First-principles data

| Formula | Symmetry | System | Functional | Computed minimum direct energy gap [eV] | observed |
|---|---|---|---|---|---|
| HfZrSnSiO8 | #47 | +4.5% shear strain between [010] and [100] | HSE06@PBE | 3.639 | - |
| KTlCl2 | #164 | - | GW (G0W0 from PBE) | 5.666 | - |
| spinel CdGa2O4 | Fd-3m | - | r2SCAN | 2.403 | band gap 3.5 eV (powder, diffuse reflectance) |
| Cd4SSe3 | Cm | +1% uniaxial strain along [010] | RPBE | 0.813 | - |
| PbSrZr2O6 | Amm2 | - | PBE0@PBE | 5.801 | - |
| BST 50/50 (BaSrTi2O6) | #99 | - | WC | 2.205 | BaSrTi2O6 (alloy, Pm-3m): smallest direct gap 3.96 eV (film, optical transmittance) |
| sodium monosulfide (Na2S) | #194 | - | r2SCAN | 2.533 | - |
| Pb3ZrTi2O9 | #6 | - | HSE06 | 3.526 | - |